Relaxed structures from a DFT study of Cu on C's site in Si2CN4 (Aea2)

They can include metastable forms and reference structures, such as a clean host or a free molecule. Learned potentials proposed many of the starting structures, and made any amorphous part.

A periodic cell (C23CuN96Si48, atomic moments summing to 2.2 μB), relaxed in r2SCAN with forces of up to 0.10 eV/Å left:
168
Lattice="0 -13.9259 0 0 0 -14.5487 10.9346 -6.963 -7.2743" pbc="T T T"
N 10.739 -19.317 -21.382
N 10.232 -16.803 -21.072
Cu 10.889 -7.017 -20.901
Si 7.643 -18.093 -19.384
Si 10.366 -16.695 -19.361
Si 8.793 -9.795 -19.438
N 8.565 -8.121 -19.275
C 8.223 -6.966 -19.187
N 7.917 -5.808 -19.058
N 10.715 -15.123 -18.885
N 7.525 -10.676 -18.661
N 10.291 -10.179 -18.676
N 8.867 -17.138 -18.641
Si 8.712 -16.748 -16.969
Si 7.687 -11.09 -16.995
Si 4.949 -9.767 -16.984
Si 10.431 -9.799 -16.996
Si 5.977 -4.127 -16.971
C 8.19 -13.922 -16.771
N 8.049 -12.725 -16.771
N 10.804 -8.168 -16.762
N 8.328 -15.12 -16.72
N 5.33 -8.145 -16.716
C 5.457 -6.945 -16.742
N 5.594 -5.75 -16.708
N 7.494 -17.71 -16.221
N 10.232 -17.109 -16.227
N 6.172 -10.733 -16.24
N 3.44 -10.13 -16.233
N 8.916 -10.146 -16.238
N 4.775 -3.147 -16.217
Si 7.657 -18.075 -14.55
Si 10.391 -16.745 -14.551
Si 6.02 -11.104 -14.566
Si 3.292 -9.765 -14.56
Si 8.754 -9.783 -14.561
Si 2.265 -4.186 -14.561
Si 4.932 -16.729 -14.538
Si 0.486 -10.873 -14.535
C 2.9 -6.946 -14.376
N 2.897 -5.743 -14.414
N 5.328 -15.115 -14.256
N 10.766 -15.118 -14.295
C 5.487 -13.922 -14.313
N 5.65 -12.728 -14.306
N 8.372 -8.159 -14.304
N 2.928 -8.146 -14.282
C 8.2 -6.966 -14.327
N 8.028 -5.774 -14.291
N 0.283 -1.609 -14.27
N 6.142 -17.718 -13.798
N 8.875 -17.106 -13.805
N 7.532 -10.75 -13.812
N 2.036 -10.67 -13.808
N 4.795 -10.149 -13.809
N 10.267 -10.138 -13.81
N 0.706 -4.129 -13.797
N 3.407 -3.141 -13.791
Si 8.716 -16.757 -12.129
Si 2.177 -11.092 -12.149
Si 7.68 -11.112 -12.135
Si 4.931 -9.794 -12.131
Si 10.417 -9.785 -12.132
Si 0.58 -4.236 -12.086
Si 5.994 -4.159 -12.124
Si 3.28 -2.804 -12.113
N 8.324 -15.135 -11.87
C 2.737 -13.92 -11.896
C 8.183 -13.938 -11.897
N 2.533 -12.732 -11.941
N 8.04 -12.741 -11.864
N 5.287 -8.168 -11.856
N 10.783 -8.16 -11.856
C 5.455 -6.974 -11.886
N 5.613 -5.78 -11.855
N 2.924 -15.107 -11.796
C 0.008 -6.98 -11.647
N 0.234 -5.801 -11.584
N 7.511 -17.737 -11.375
N 10.235 -17.107 -11.385
N 6.16 -10.751 -11.39
N 0.664 -10.736 -11.395
N 3.414 -10.16 -11.382
N 8.9 -10.148 -11.383
N 2.083 -3.793 -11.369
N 4.797 -3.173 -11.373
Si 7.668 -18.117 -9.699
Si 4.958 -16.749 -9.697
Si 10.357 -16.734 -9.715
Si 0.515 -11.106 -9.715
Si 5.991 -11.112 -9.715
Si 3.255 -9.787 -9.71
Si 8.756 -9.827 -9.696
Si 2.233 -4.147 -9.691
C 5.479 -13.933 -9.47
N 0.143 -12.736 -9.466
C 2.757 -6.961 -9.458
N 8.018 -5.824 -9.46
C 0.01 -0.008 -9.501
N 5.343 -15.129 -9.431
N 10.599 -15.093 -9.445
N 5.614 -12.735 -9.448
N 2.888 -8.16 -9.446
N 8.47 -8.192 -9.383
C 8.244 -7.008 -9.45
N 2.631 -5.763 -9.407
N 7.5 -10.754 -8.963
N 2.03 -10.747 -8.962
N 10.239 -10.312 -8.967
N 4.77 -10.148 -8.962
N 0.713 -3.788 -8.955
N 3.442 -3.167 -8.952
N 6.158 -17.738 -8.946
N 8.876 -17.15 -8.939
Si 8.675 -16.715 -7.282
Si 2.192 -11.102 -7.283
Si 7.652 -11.124 -7.292
Si 10.471 -10.05 -7.288
Si 4.924 -9.779 -7.288
Si 5.999 -4.153 -7.266
Si 0.552 -4.144 -7.28
Si 3.284 -2.806 -7.281
N 8.064 -15.153 -7.118
C 8.044 -13.949 -7.097
N 2.903 -15.111 -7.015
C 2.737 -13.918 -7.047
N 2.571 -12.724 -7.02
N 7.999 -12.749 -7.019
N 5.292 -8.155 -7.024
C 0.004 -6.962 -7.045
C 5.442 -6.96 -7.038
N 0.176 -5.769 -7.01
N 5.59 -5.765 -6.989
N 7.526 -17.758 -6.515
N 0.68 -10.747 -6.529
N 6.153 -10.731 -6.538
N 8.922 -10.233 -6.544
N 3.412 -10.136 -6.533
N 2.07 -3.78 -6.539
N 4.798 -3.157 -6.526
Si 4.939 -16.709 -4.851
Si 0.53 -11.106 -4.85
Si 6.015 -11.073 -4.86
Si 3.263 -9.773 -4.856
Si 2.234 -4.13 -4.865
N 5.316 -15.083 -4.595
C 0.008 -13.928 -4.609
C 5.494 -13.892 -4.613
N 0.168 -12.733 -4.579
N 5.676 -12.7 -4.57
N 2.889 -8.147 -4.587
C 2.762 -6.948 -4.624
N 2.638 -5.749 -4.602
N 6.139 -17.687 -4.096
N 2.047 -10.741 -4.1
N 4.785 -10.123 -4.111
N 0.711 -3.793 -4.124
N 3.423 -3.138 -4.104
Si 0.59 -4.186 -2.461
Si 2.19 -11.072 -2.413
Si 3.266 -2.777 -2.425
N 2.924 -15.071 -2.181
C 2.707 -13.887 -2.168
C 0.02 -6.982 -2.224
N 0.38 -5.835 -2.217
N 2.494 -12.701 -2.098
N 0.695 -10.633 -1.673
N 2.059 -3.751 -1.671

A periodic cell (C11CuN48Si24, charge -1, atomic moments summing to 1.5 μB), relaxed in r2SCAN with forces of up to 0.16 eV/Å left:
84
Lattice="10.9346 0 0 5.4673 -6.963 -7.2743 5.4673 6.963 -7.2743" pbc="T T T"
C 16.397 -0.033 -14.337
Cu 11.375 0.17 -13.949
N 19.244 -1.276 -11.903
C 19.107 -0.08 -11.906
N 13.868 -1.145 -11.78
C 13.77 0.067 -11.767
N 18.968 1.117 -11.843
N 13.694 1.267 -11.677
Si 10.43 -2.825 -9.766
Si 14.123 4.045 -9.766
Si 13.113 -4.21 -9.732
Si 7.688 -4.12 -9.662
Si 15.844 -2.884 -9.685
N 10.956 -1.221 -9.668
Si 16.895 2.748 -9.707
Si 11.392 2.824 -9.74
Si 8.668 4.154 -9.711
C 10.956 -0.014 -9.616
N 10.963 1.19 -9.523
N 16.173 -1.254 -9.382
C 16.419 -0.074 -9.424
N 16.686 1.099 -9.394
N 11.602 -3.829 -8.974
N 14.335 -3.274 -8.957
N 8.904 -3.073 -8.989
N 12.893 3.127 -8.959
N 7.448 3.213 -8.95
N 15.613 3.628 -8.982
N 17.091 -3.807 -8.914
N 10.175 3.775 -8.948
Si 11.435 -4.184 -7.295
Si 14.13 -2.886 -7.296
Si 8.881 -2.55 -7.333
N 9.04 -0.859 -7.334
Si 13.037 2.732 -7.299
Si 7.637 2.9 -7.272
Si 15.774 4.032 -7.316
Si 10.372 4.134 -7.275
Si 6.141 -3.83 -7.185
C 8.538 0.221 -7.152
N 13.571 -1.304 -7.099
C 13.479 -0.104 -7.105
N 13.368 1.095 -7.056
N 16.185 5.635 -7.087
N 10.968 -5.792 -7.041
N 10.899 5.723 -7.028
N 8.081 1.312 -6.924
N 12.971 -3.922 -6.543
N 10.285 -3.167 -6.54
N 7.532 -3.087 -6.495
N 15.651 -3.082 -6.538
N 6.102 3.125 -6.543
N 11.535 3.096 -6.518
N 14.277 3.641 -6.536
N 8.833 3.906 -6.525
N 6.474 -5.213 -6.255
Si 7.517 -4.206 -5.05
Si 13.092 -4.229 -4.853
Si 5.994 2.791 -4.871
Si 14.154 4.056 -4.878
Si 10.342 -2.892 -4.837
Si 4.846 -2.796 -4.84
Si 11.42 2.749 -4.831
Si 8.714 4.201 -4.828
C 10.915 -0.076 -4.564
C 5.398 0.004 -4.578
N 5.729 1.161 -4.556
N 10.799 -1.274 -4.521
N 5.058 -1.148 -4.534
N 11.038 1.128 -4.542
N 8.813 -3.212 -4.156
N 11.567 -3.895 -4.117
N 6.108 -3.684 -4.092
N 3.338 -3.216 -4.104
N 12.941 3.118 -4.082
N 7.491 3.205 -4.116
N 4.738 3.708 -4.138
N 10.223 3.749 -4.093
N 8.34 -1.271 -2.152
N 2.853 -1.167 -2.197
C 8.167 -0.081 -2.225
C 2.76 0.034 -2.175
N 7.995 1.117 -2.239
N 2.686 1.239 -2.096

A periodic cell (C11CuN48Si24, charge +1), relaxed in HSE06 with forces of up to 0.27 eV/Å left:
84
Lattice="10.9346 0 0 5.4673 -6.963 -7.2743 5.4673 6.963 -7.2743" pbc="T T T"
C 16.41 0 -14.334
Cu 10.957 -0.006 -13.601
N 19.313 -1.241 -11.998
N 13.514 1.24 -12.004
C 19.131 -0.056 -11.942
C 13.695 0.056 -11.939
N 18.977 1.131 -11.856
N 13.844 -1.132 -11.848
Si 13.16 -4.179 -9.715
Si 7.693 -4.122 -9.701
Si 10.446 -2.828 -9.73
Si 15.849 -2.782 -9.722
Si 11.442 2.825 -9.729
Si 16.973 2.781 -9.722
Si 14.194 4.122 -9.701
Si 8.727 4.178 -9.716
N 10.828 -1.195 -9.529
C 10.943 -0.001 -9.545
N 11.057 1.193 -9.527
N 16.063 -1.145 -9.416
C 16.41 -0.001 -9.449
N 16.755 1.144 -9.416
N 11.652 -3.797 -8.961
N 17.138 -3.642 -8.968
N 8.938 -3.171 -8.971
N 7.511 3.235 -8.95
N 12.951 3.168 -8.972
N 15.684 3.643 -8.969
N 10.235 3.796 -8.963
N 14.377 -3.237 -8.948
Si 11.476 -4.167 -7.288
Si 6.075 -3.898 -7.305
Si 14.155 -2.857 -7.295
Si 8.832 -2.743 -7.312
Si 13.052 2.741 -7.313
Si 7.734 2.856 -7.297
Si 15.813 3.89 -7.304
Si 10.411 4.166 -7.289
N 8.537 -1.1 -7.119
C 13.56 -0.077 -7.091
C 8.329 0.075 -7.093
N 13.34 1.095 -7.127
N 11.042 -5.77 -7.03
N 13.763 -1.255 -7.008
N 8.136 1.255 -7.02
N 10.843 5.77 -7.034
N 5.484 -5.375 -6.773
N 5.476 5.36 -6.762
N 13.003 -3.868 -6.536
N 7.557 -3.601 -6.536
N 10.303 -3.153 -6.532
N 15.693 -3.127 -6.513
N 6.195 3.117 -6.513
N 11.583 3.152 -6.53
N 14.33 3.595 -6.536
N 8.884 3.869 -6.534
Si 13.143 -4.201 -4.855
Si 7.683 -4.076 -4.882
Si 14.205 4.074 -4.882
Si 8.744 4.202 -4.854
Si 4.915 -2.802 -4.816
Si 10.438 -2.809 -4.849
Si 6.04 2.798 -4.813
Si 11.45 2.81 -4.847
N 5.226 -1.17 -4.58
N 10.841 -1.194 -4.566
C 5.48 -0.002 -4.597
C 10.943 0.001 -4.59
N 5.735 1.166 -4.567
N 11.043 1.196 -4.56
N 11.63 -3.823 -4.115
N 6.172 -3.737 -4.116
N 3.414 -3.216 -4.103
N 8.906 -3.144 -4.108
N 12.982 3.143 -4.108
N 7.541 3.214 -4.102
N 4.781 3.733 -4.116
N 10.258 3.825 -4.116
N 2.915 -1.145 -2.235
C 2.698 0.031 -2.179
C 8.253 -0.033 -2.178
N 8.033 1.142 -2.241
N 8.482 -1.208 -2.058
N 2.468 1.207 -2.065

A periodic cell (C11CuN48Si24, charge +1), relaxed in HSE06:
84
Lattice="10.9346 0 0 5.4673 -6.963 -7.2743 5.4673 6.963 -7.2743" pbc="T T T"
C 16.41 0 -14.347
Cu 10.951 -0.005 -13.693
N 19.331 -1.255 -12.025
C 19.139 -0.071 -11.959
C 13.684 0.069 -11.957
N 13.494 1.253 -12.029
N 13.838 -1.117 -11.865
N 18.981 1.115 -11.871
Si 13.171 -4.172 -9.717
Si 7.683 -4.126 -9.684
Si 10.457 -2.833 -9.749
Si 15.84 -2.774 -9.728
Si 11.432 2.831 -9.748
Si 16.981 2.775 -9.728
Si 14.204 4.125 -9.683
Si 8.717 4.17 -9.716
N 10.829 -1.195 -9.564
C 10.944 -0.001 -9.576
N 11.057 1.193 -9.562
C 16.411 0 -9.461
N 16.056 -1.14 -9.432
N 16.764 1.14 -9.43
N 11.664 -3.791 -8.966
N 17.131 -3.617 -8.952
N 8.953 -3.189 -8.978
N 12.936 3.187 -8.977
N 15.691 3.618 -8.95
N 10.224 3.789 -8.966
N 14.382 -3.228 -8.944
N 7.506 3.227 -8.944
Si 11.504 -4.17 -7.292
Si 6.073 -3.729 -7.274
Si 14.158 -2.814 -7.293
Si 8.872 -2.747 -7.319
Si 13.014 2.745 -7.319
Si 7.731 2.811 -7.293
Si 15.816 3.722 -7.272
Si 10.382 4.169 -7.293
N 13.256 1.101 -7.15
N 13.593 -1.259 -7.054
N 8.623 -1.106 -7.143
C 13.441 -0.077 -7.126
C 8.449 0.074 -7.128
N 8.306 1.258 -7.067
N 11.063 -5.773 -7.043
N 10.822 5.773 -7.048
N 5.66 -5.327 -6.774
N 5.302 5.316 -6.764
N 13.039 -3.885 -6.543
N 7.571 -3.536 -6.515
N 10.324 -3.177 -6.522
N 15.709 -2.919 -6.531
N 6.179 2.908 -6.53
N 11.563 3.177 -6.521
N 14.317 3.531 -6.515
N 8.848 3.884 -6.542
Si 13.154 -4.21 -4.861
Si 7.688 -4.052 -4.873
Si 14.2 4.05 -4.874
Si 8.733 4.21 -4.86
Si 4.904 -2.756 -4.819
Si 10.45 -2.813 -4.844
Si 6.05 2.751 -4.818
Si 11.438 2.813 -4.844
N 10.841 -1.194 -4.566
C 10.943 0.001 -4.591
N 11.045 1.196 -4.56
N 5.23 -1.169 -4.4
C 5.477 -0.001 -4.432
N 5.724 1.167 -4.388
N 11.643 -3.825 -4.117
N 6.153 -3.741 -4.145
N 3.414 -3.221 -4.105
N 8.92 -3.147 -4.09
N 12.968 3.146 -4.091
N 7.54 3.218 -4.106
N 4.801 3.739 -4.146
N 10.245 3.826 -4.118
N 2.886 -1.155 -2.222
C 2.674 0.023 -2.172
C 8.279 -0.024 -2.17
N 8.068 1.153 -2.225
N 8.508 -1.2 -2.057
N 2.443 1.198 -2.063

A periodic cell (C11CuN48Si24, net moment 3 μB), relaxed in HSE06 with forces of up to 0.17 eV/Å left:
84
Lattice="10.9346 0 0 5.4673 -6.963 -7.2743 5.4673 6.963 -7.2743" pbc="T T T"
C 16.403 0 -14.356
Cu 11.144 -0.045 -13.762
N 19.303 -1.289 -12.028
C 19.131 -0.105 -11.951
N 13.531 1.296 -12.032
C 13.706 0.112 -11.941
N 13.863 -1.075 -11.826
N 18.961 1.081 -11.836
Si 10.455 -2.848 -9.761
Si 11.422 2.837 -9.758
Si 13.169 -4.173 -9.72
Si 7.681 -4.105 -9.681
Si 15.842 -2.768 -9.712
Si 16.968 2.781 -9.708
Si 14.197 4.114 -9.67
Si 8.71 4.176 -9.72
N 10.848 -1.203 -9.625
C 10.94 -0.006 -9.634
N 11.033 1.192 -9.617
N 16.012 -1.122 -9.412
C 16.401 0.007 -9.437
N 16.789 1.137 -9.405
N 11.662 -3.795 -8.957
N 8.953 -3.163 -8.97
N 12.926 3.16 -8.974
N 10.216 3.791 -8.96
N 17.14 -3.592 -8.947
N 14.377 -3.235 -8.942
N 7.499 3.245 -8.941
N 15.677 3.616 -8.939
Si 11.49 -4.174 -7.283
Si 6.059 -3.794 -7.258
Si 14.149 -2.85 -7.285
Si 8.867 -2.705 -7.314
Si 13.011 2.706 -7.316
Si 7.729 2.844 -7.287
Si 10.385 4.17 -7.285
N 8.659 -1.049 -7.177
N 13.223 1.049 -7.184
Si 15.827 3.792 -7.246
N 10.987 -5.766 -7.053
N 13.505 -1.319 -7.052
C 13.385 -0.131 -7.138
C 8.51 0.134 -7.149
N 8.405 1.323 -7.081
N 10.881 5.766 -7.062
N 5.76 -5.35 -6.737
N 5.279 5.289 -6.63
N 13.031 -3.935 -6.538
N 7.563 -3.468 -6.514
N 10.327 -3.151 -6.523
N 15.699 -2.92 -6.539
N 6.176 2.874 -6.541
N 11.55 3.15 -6.523
N 14.312 3.475 -6.522
N 8.841 3.938 -6.538
Si 13.146 -4.249 -4.85
Si 7.681 -4.015 -4.89
Si 14.205 4.023 -4.896
Si 8.73 4.251 -4.851
Si 4.879 -2.759 -4.832
Si 10.451 -2.812 -4.836
Si 6.067 2.738 -4.83
Si 11.427 2.819 -4.836
C 10.94 0.003 -4.569
N 10.87 -1.195 -4.547
C 5.482 -0.009 -4.457
N 11.01 1.202 -4.539
N 5.096 -1.141 -4.434
N 5.868 1.121 -4.41
N 11.631 -3.843 -4.109
N 6.166 -3.676 -4.132
N 3.399 -3.244 -4.103
N 8.918 -3.122 -4.084
N 12.959 3.137 -4.093
N 7.542 3.245 -4.103
N 4.776 3.65 -4.13
N 10.244 3.85 -4.112
N 2.883 -1.145 -2.247
C 2.69 0.038 -2.188
C 8.256 -0.031 -2.173
N 8.071 1.151 -2.247
N 8.444 -1.214 -2.054
N 2.493 1.219 -2.079

A periodic cell (C11CuN48Si24, net moment 1 μB), relaxed in HSE06 with forces of up to 0.26 eV/Å left:
84
Lattice="10.9346 0 0 5.4673 -6.963 -7.2743 5.4673 6.963 -7.2743" pbc="T T T"
C 16.404 -0.001 -14.353
Cu 11.041 -0.027 -13.862
N 19.302 -1.288 -12.007
N 13.531 1.294 -12.024
C 19.131 -0.104 -11.939
C 13.701 0.109 -11.946
N 13.86 -1.078 -11.838
N 18.964 1.083 -11.834
Si 10.455 -2.853 -9.754
Si 11.424 2.83 -9.758
Si 13.168 -4.172 -9.718
Si 7.686 -4.105 -9.689
Si 15.841 -2.764 -9.713
Si 16.97 2.784 -9.702
Si 14.2 4.115 -9.665
Si 8.713 4.176 -9.72
N 10.842 -1.207 -9.619
C 10.939 -0.01 -9.629
N 11.037 1.187 -9.611
N 16.01 -1.12 -9.413
C 16.404 0.009 -9.441
N 16.796 1.137 -9.409
N 11.663 -3.796 -8.953
N 17.146 -3.587 -8.957
N 8.954 -3.172 -8.965
N 12.925 3.163 -8.977
N 10.219 3.787 -8.963
N 14.379 -3.24 -8.942
N 7.503 3.25 -8.939
N 15.679 3.617 -8.938
Si 11.49 -4.172 -7.281
Si 6.063 -3.77 -7.271
Si 14.147 -2.848 -7.286
Si 8.866 -2.713 -7.311
Si 13.013 2.709 -7.319
Si 7.732 2.839 -7.288
Si 10.386 4.167 -7.289
N 8.654 -1.059 -7.166
N 13.226 1.053 -7.179
Si 15.827 3.805 -7.24
N 13.511 -1.314 -7.054
C 13.391 -0.127 -7.137
C 8.507 0.125 -7.144
N 8.404 1.314 -7.082
N 10.871 5.766 -7.06
N 11.001 -5.768 -7.047
N 5.76 -5.362 -6.825
N 5.248 5.29 -6.586
N 13.031 -3.93 -6.531
N 7.562 -3.48 -6.508
N 10.323 -3.156 -6.514
N 15.695 -2.933 -6.535
N 6.184 2.891 -6.54
N 11.551 3.151 -6.525
N 14.307 3.478 -6.523
N 8.845 3.929 -6.536
Si 7.684 -4.019 -4.879
Si 14.217 4.028 -4.898
Si 8.732 4.248 -4.851
Si 13.146 -4.248 -4.844
Si 4.883 -2.754 -4.83
Si 10.451 -2.809 -4.829
Si 6.066 2.741 -4.831
Si 11.434 2.821 -4.837
C 10.943 0.007 -4.572
N 10.865 -1.191 -4.549
C 5.492 -0.008 -4.452
N 11.02 1.205 -4.541
N 5.113 -1.142 -4.426
N 5.873 1.124 -4.405
N 11.632 -3.838 -4.105
N 6.158 -3.693 -4.138
N 3.404 -3.243 -4.103
N 8.92 -3.124 -4.08
N 12.965 3.145 -4.097
N 7.541 3.248 -4.101
N 4.777 3.642 -4.118
N 10.247 3.846 -4.112
N 2.888 -1.144 -2.24
C 2.691 0.037 -2.186
C 8.259 -0.03 -2.171
N 8.072 1.152 -2.238
N 8.451 -1.211 -2.054
N 2.486 1.217 -2.082

A periodic cell (C11CuN48Si24, charge -1, net moment 2 μB), relaxed in HSE06 with forces of up to 0.12 eV/Å left:
84
Lattice="10.9346 0 0 5.4673 -6.963 -7.2743 5.4673 6.963 -7.2743" pbc="T T T"
C 16.407 0.03 -14.341
Cu 10.5 -0.187 -13.958
N 13.839 -1.111 -11.856
C 13.694 0.08 -11.914
N 13.55 1.269 -11.918
C 19.034 -0.061 -11.777
N 18.934 1.144 -11.797
N 19.116 -1.253 -11.694
Si 7.747 -4.043 -9.766
Si 11.437 2.825 -9.762
Si 13.202 -4.154 -9.706
Si 10.479 -2.822 -9.738
Si 15.909 -2.748 -9.705
N 10.927 1.213 -9.666
Si 16.956 2.881 -9.681
Si 14.18 4.12 -9.66
Si 8.751 4.211 -9.726
C 10.921 0.013 -9.612
N 10.907 -1.185 -9.528
N 16.116 -1.094 -9.403
C 16.386 0.072 -9.425
N 16.636 1.244 -9.389
N 17.195 -3.621 -8.978
N 8.981 -3.134 -8.953
N 12.959 3.083 -8.984
N 7.528 3.279 -8.951
N 10.26 3.821 -8.969
N 11.698 -3.77 -8.943
N 14.424 -3.216 -8.944
N 15.705 3.792 -8.908
Si 11.494 -4.135 -7.273
Si 6.092 -4.023 -7.313
Si 14.23 -2.893 -7.267
Si 8.833 -2.732 -7.295
N 12.851 0.864 -7.337
Si 12.987 2.555 -7.329
Si 7.737 2.88 -7.293
Si 10.431 4.181 -7.291
C 13.349 -0.21 -7.154
Si 15.725 3.816 -7.177
N 5.678 -5.63 -7.084
N 8.501 -1.093 -7.062
C 8.385 0.099 -7.108
N 8.286 1.292 -7.109
N 10.891 5.796 -7.052
N 10.98 -5.733 -7.035
N 13.806 -1.295 -6.933
N 13.029 -3.89 -6.519
N 7.588 -3.632 -6.533
N 10.331 -3.104 -6.511
N 15.761 -3.131 -6.535
N 6.218 3.07 -6.533
N 14.329 3.092 -6.485
N 11.582 3.168 -6.535
N 8.898 3.91 -6.536
N 15.409 5.199 -6.247
Si 14.357 4.21 -5.053
Si 7.714 -4.056 -4.877
Si 4.94 -2.788 -4.866
Si 13.155 -4.196 -4.823
Si 10.446 -2.749 -4.826
Si 6.086 2.794 -4.836
Si 11.528 2.891 -4.831
Si 8.774 4.228 -4.849
N 5.205 -1.153 -4.565
N 10.821 -1.122 -4.551
C 5.538 -0.003 -4.579
C 10.951 0.075 -4.566
N 5.879 1.142 -4.538
N 11.074 1.266 -4.528
N 13.056 3.226 -4.153
N 6.198 -3.701 -4.131
N 11.648 -3.743 -4.086
N 3.446 -3.205 -4.108
N 8.929 -3.126 -4.077
N 7.591 3.221 -4.097
N 4.825 3.681 -4.088
N 10.298 3.887 -4.112
N 2.938 -1.11 -2.243
C 8.18 -0.032 -2.182
C 2.762 0.081 -2.227
N 8.08 1.163 -2.21
N 2.585 1.264 -2.162
N 8.263 -1.229 -2.106

A periodic cell (C11CuN48Si24, charge -2, net moment 1 μB), relaxed in HSE06 with forces of up to 0.26 eV/Å left:
84
Lattice="10.9346 0 0 5.4673 -6.963 -7.2743 5.4673 6.963 -7.2743" pbc="T T T"
C 16.416 -0.021 -14.323
Cu 11.31 0.231 -13.945
N 19.234 -1.234 -11.881
C 19.132 -0.04 -11.904
N 19.019 1.155 -11.859
N 13.954 -1.142 -11.784
C 13.698 0.038 -11.65
N 13.476 1.196 -11.46
Si 14.131 4.029 -9.791
Si 13.122 -4.213 -9.731
Si 7.707 -4.082 -9.653
Si 15.861 -2.873 -9.678
Si 10.441 -2.796 -9.744
Si 11.404 2.835 -9.733
Si 16.895 2.784 -9.694
Si 8.688 4.186 -9.7
N 10.983 -1.192 -9.639
C 10.96 0.009 -9.584
N 10.94 1.206 -9.489
N 16.15 -1.219 -9.414
C 16.414 -0.048 -9.437
N 16.693 1.118 -9.406
N 11.613 -3.813 -8.967
N 14.35 -3.28 -8.954
N 8.914 -3.035 -8.964
N 15.623 3.677 -8.983
N 17.124 -3.755 -8.9
N 12.903 3.141 -8.942
N 7.457 3.25 -8.949
N 10.19 3.791 -8.936
Si 11.442 -4.163 -7.287
Si 14.163 -2.88 -7.293
Si 8.859 -2.492 -7.3
N 9.09 -0.795 -7.332
Si 13.076 2.758 -7.282
Si 7.622 2.933 -7.266
Si 10.391 4.138 -7.263
Si 15.769 4.214 -7.316
Si 6.224 -3.795 -7.157
C 8.529 0.254 -7.162
N 15.871 5.844 -7.221
N 13.645 -1.272 -7.123
C 13.537 -0.079 -7.108
N 11.014 -5.787 -7.024
N 13.413 1.112 -7.048
N 7.999 1.31 -6.957
N 10.894 5.743 -7.025
N 12.971 -3.87 -6.531
N 10.276 -3.16 -6.543
N 15.667 -3.109 -6.528
N 11.561 3.108 -6.506
N 6.107 3.242 -6.55
N 14.297 3.671 -6.513
N 8.861 3.883 -6.511
N 7.497 -2.894 -6.431
N 6.689 -5.176 -6.33
Si 7.501 -4.247 -5.064
Si 5.986 2.85 -4.895
Si 14.164 4.097 -4.869
Si 13.12 -4.189 -4.844
Si 10.343 -2.912 -4.839
Si 4.878 -2.773 -4.846
Si 11.447 2.747 -4.82
Si 8.73 4.201 -4.816
N 5.083 -1.109 -4.586
C 10.922 -0.084 -4.568
C 5.393 0.045 -4.637
N 11.106 1.107 -4.554
N 5.684 1.207 -4.637
N 10.743 -1.268 -4.533
N 8.847 -3.336 -4.161
N 11.595 -3.868 -4.109
N 6.115 -3.668 -4.08
N 3.36 -3.169 -4.097
N 7.489 3.215 -4.112
N 12.955 3.154 -4.072
N 4.743 3.749 -4.115
N 10.232 3.718 -4.077
N 8.236 -1.278 -2.374
C 8.126 -0.09 -2.318
N 2.891 -1.13 -2.177
C 2.791 0.067 -2.181
N 7.984 1.108 -2.247
N 2.717 1.265 -2.149

A periodic cell (C11CuN48Si24, charge -3), relaxed in HSE06 with forces of up to 0.16 eV/Å left:
84
Lattice="10.9346 0 0 5.4673 -6.963 -7.2743 5.4673 6.963 -7.2743" pbc="T T T"
C 16.402 0 -14.351
Cu 10.933 -0.001 -13.541
N 13.891 -1.196 -11.768
N 18.907 1.193 -11.774
C 13.737 -0.002 -11.704
C 19.071 0.001 -11.7
N 13.616 1.18 -11.557
N 19.201 -1.179 -11.544
Si 7.737 -4.035 -9.782
Si 10.461 -2.815 -9.762
Si 11.409 2.814 -9.764
Si 14.13 4.036 -9.782
Si 13.158 -4.212 -9.735
Si 15.908 -2.851 -9.692
Si 16.895 2.856 -9.692
Si 8.712 4.211 -9.736
N 10.985 -1.202 -9.561
C 10.936 -0.001 -9.587
N 10.886 1.2 -9.562
N 16.196 -1.183 -9.422
C 16.401 0.003 -9.447
N 16.606 1.188 -9.416
N 11.657 -3.81 -8.971
N 17.144 -3.799 -8.952
N 14.384 -3.264 -8.973
N 8.954 -3.093 -8.976
N 12.916 3.09 -8.977
N 7.484 3.267 -8.973
N 10.213 3.806 -8.971
N 15.657 3.802 -8.951
Si 11.461 -4.151 -7.293
Si 14.203 -2.929 -7.296
Si 8.856 -2.616 -7.322
N 8.896 -0.913 -7.303
N 12.969 0.911 -7.306
Si 13.013 2.615 -7.322
Si 7.665 2.93 -7.296
Si 10.408 4.151 -7.294
Si 6.188 -4.04 -7.215
C 13.381 -0.201 -7.177
C 8.488 0.201 -7.178
Si 15.681 4.038 -7.213
N 10.973 -5.763 -7.051
N 10.896 5.764 -7.057
N 13.758 -1.327 -7.012
N 8.114 1.329 -7.017
N 15.709 -3.19 -6.569
N 6.16 3.188 -6.567
N 12.992 -3.907 -6.538
N 7.543 -3.222 -6.501
N 10.314 -3.129 -6.539
N 11.555 3.13 -6.54
N 14.327 3.218 -6.5
N 8.877 3.908 -6.539
N 6.494 -5.414 -6.313
N 15.373 5.412 -6.313
Si 7.449 -4.39 -5.121
Si 14.421 4.388 -5.12
Si 4.912 -2.822 -4.896
Si 6.023 2.821 -4.894
Si 13.108 -4.164 -4.835
Si 10.325 -2.838 -4.833
Si 11.544 2.841 -4.834
Si 8.76 4.164 -4.835
N 5.201 -1.167 -4.658
C 5.468 0 -4.68
N 5.736 1.166 -4.651
N 10.692 -1.176 -4.573
C 10.936 0.002 -4.594
N 11.179 1.18 -4.566
N 8.843 -3.287 -4.152
N 13.025 3.293 -4.151
N 11.598 -3.766 -4.098
N 6.121 -3.731 -4.113
N 3.384 -3.149 -4.132
N 7.552 3.148 -4.131
N 4.815 3.731 -4.112
N 10.27 3.768 -4.098
N 8.214 -1.279 -2.279
C 8.13 -0.088 -2.261
C 2.806 0.087 -2.263
N 2.715 1.278 -2.288
N 2.913 -1.114 -2.2
N 8.029 1.114 -2.203
